First-principles data

| crystal | symmetry | system | functional | remark | result | experimental value |
|---|---|---|---|---|---|---|
| ReMoO6 | P4/mmm | +2% biaxial strain in the (001) plane | PBE | - | mean atomic volume 14.3 Å³ per atom | - |
| KLaRu$_2$O$_6$ | P4/mmm, no. 123 | - | SevenNet-l3i5 (machine-learned potential) | - | min. optical phonon freq. at Γ (imag. as negative) 41.05 cm-1 | - |
| Pb3GeTe4 | Cm | at 3 GPa | GLLB-SC | - | harmonic mean of the directional hole effective masses 0.122 m_0 | - |
| Ga$_3$P$_2$As | Imm2, no. 44 | - | PET-OMAD-S+D3(BJ) (machine-learned potential) | - | mean atomic volume 20.3 Å³ per atom | - |
| PbCu$_2$O$_3$ | Cmmm, no. 65 | - | PET-OMat-S (machine-learned potential) | - | min. optical phonon freq. at Γ (imag. as negative) -130.4 cm-1 | - |
| Ru$_5$CuAl$_6$ | Cmmm, no. 65 | - | LDA | - | DOS within ~0.4 eV of E$_F$ 0.495 states/eV per atom | - |
| Ga$_2$Al$_2$PAs$_3$ | Amm2, no. 38 | - | PW91+SOC | - | calculated band gap 1.11 eV | - |
| ScInN$_2$ | P3m1, no. 156 | - | PBE | - | one-third of the trace of the high-frequency dielectric tensor 6.827; directionally averaged long-wavelength refractive index 2.613 | - |
| Zr$_2$HfCN$_2$ | I4/mmm, no. 139 | - | MACE-MPA-0 (machine-learned potential) | - | mean atomic volume 12.3 Å³ per atom | - |
| TaPtSe$_4$ | C2/c, no. 15 | - | rev-vdW-DF2 | doubtful: it includes the strain energy of another functional's geometry | enthalpy of formation -0.50 eV/atom | - |
| HfWTi$_3$C$_5$ | R3m, no. 160 | -0.5% biaxial strain parallel to (0001) | PBEsol | - | mean atomic volume 10.4 Å³ per atom | - |
| WMoS$_2$Se$_2$ | Pm, no. 6 | - | HSE06 | - | calculated band gap 1.42 eV | WMoS2Se2 (alloy, P63/mmc): optical gap 1.74 eV (nanostructure, UV-Vis absorbance) |
| TaPtSe$_2$Te$_2$ | P2/m, no. 10 | - | PBE+D3(BJ) | - | mean atomic volume 23.6 Å³ per atom | - |
| ScN | P63/mmc | started as NiAs type | PBEsol | - | mean atomic volume 11.5 Å³ per atom | ScN (Fm-3m): volume 10.94 Å³/atom (diffraction) |
| Pb2ZrTiO6 | I4mm | - | PBEsol | - | one-third of the trace of the high-frequency dielectric tensor 6.873; directionally averaged long-wavelength refractive index 2.622; birefringence Δn (n$_e$ − n$_o$) -0.061 | PbZr0.5Ti0.5O3 (alloy, P4mm): refractive index 2.54 (film, ellipsometry at 633 nm); PbZr0.5Ti0.5O3 (perovskite, P4mm): electronic permittivity 5.64 (film, spectroscopic ellipsometry) |
| ZrSn$_3$S$_8$ | - | free-standing 2D crystal | HSE06 | - | calculated band gap 1.63 eV | - |
| MnNiTi₂O₆ | R3 | [112̄0], [0001] shear strain component = +1.12% | PBEsol+U | - | magnetic moment per atom 0.30 μ_B/atom | - |
| Ba$_2$PbSnO$_6$ | Fm$\bar{3}$m, no. 225 | - | PBE | - | enthalpy of formation -1.92 eV/atom | - |
| Ti$_4$H$_5$ | P$\bar{4}$2m, no. 111 | - | TPSS | - | DOS within ~0.2 eV of E$_F$ 0.560 states/eV per atom | - |
| CoPt$_2$Cu | Pmmm, no. 47 | - | PBEsol | - | DOS within ~0.2 eV of E$_F$ 0.923 states/eV per atom; ⟨v$_F$⟩ 3.334 10⁵ m/s; spin polarization around the Fermi energy -58.68 %; largest on-site spin moment 2.045 μ_B | - |
| RbBe$_2$BO$_3$F$_2$ | R32, no. 155 | - | PBEsol | without LO-TO splitting | top zone-centre optical mode 1291 cm-1 | - |
| FeNiB2 | Pmc21 | - | PBEsol | doubtful: the average over energy may be far from the value at the Fermi level itself, and can even change the other way | DOS within ~0.2 eV of E$_F$ 0.325 states/eV per atom | - |
| ZnSnN$_2$ | P$\bar{6}$m2, no. 187 | - | LDA | - | mean atomic volume 14.2 Å³ per atom | - |
| antiperovskite Sc$_3$BIn | Pm$\bar{3}$m, no. 221 | - | PBE | - | theoretical density 4.191 g/cm3; mean nearest-neighbor separation 2.540 Å; cell length a 4.691 Å; ⟨d$_{NN}$⟩ (In site, 12-fold coordination) 3.317 Å | a = 4.56 Å (diffraction) |